Simulation summary

compound  symmetry  system  theory  result  expt.
tetragonal Ba3SiSe5  I4/mcm  -  DFT (PBEsol)  elastic constant C13 31.31 GPa; elastic constant C33 65.28 GPa; elastic constant C44 32.43 GPa; Poisson's ratio (Hill average) 0.257; longitudinal speed of sound in a polycrystal 3.573 km/s; transverse speed of sound in a polycrystal 2.043 km/s  -
tetragonal AlCu6Mo  P4/mmm  at the lattice parameters of MoNi6Al  hybrid DFT (HSE06)  density of states within about 0.2 eV of the Fermi level 0.402 states/eV per atom  -
cubic Cu2As  Fm-3m  -  hybrid DFT (HSE06)  volume 15.4 Å³/atom  Cu2As (P4/nmm): volume 14.21 Å³/atom (diffraction)
trigonal Hf2NbTa3C6  P3m1  at the lattice parameters of Ta3NbTi2C6  DFT (r2SCAN)  mean distance to the nearest neighbour 2.202 Å; mean distance from the Hf site to its 6 nearest neighbours 2.244 Å  -